Simulation summary

We ran strained cells' levels (r²SCAN, without spin-orbit coupling) on sulvanite-type copper niobium sulfide (temperature: 300, bands: hse06, carriers: electrons, doping: 19) and found that its deformation potential constant E1 for electrons is 2.6 eV.
When cubic Co₆ScTi (Fm3̄m) is calculated with r2SCAN, the calculated density is 7.61 g cm⁻³, the energy above the lowest-energy combination of other phases is 124 meV atom⁻¹, the cohesive energy is 4.72 eV per atom and the density of states at the Fermi energy is 0.49 per eV per atom.
We ran anisotropic Eliashberg theory in r²SCAN on tetragonal CaPtSi₃ (I4mm) and found that its r2SCAN superconducting critical temperature from the anisotropic Eliashberg equations is 1.8 K. Experimentally, it has a superconducting temperature of 2.3 K (from the heat capacity's onset, on a polycrystal with impurity phases).
We ran r²SCAN+rVV10 on trigonal magnesium azide (Mg(N₃)₂) (P3̄m1) and found that its frequency of the lowest-lying optical mode is -46 cm-1 and its highest Γ-point phonon frequency including LO–TO splitting is 2289 cm-1.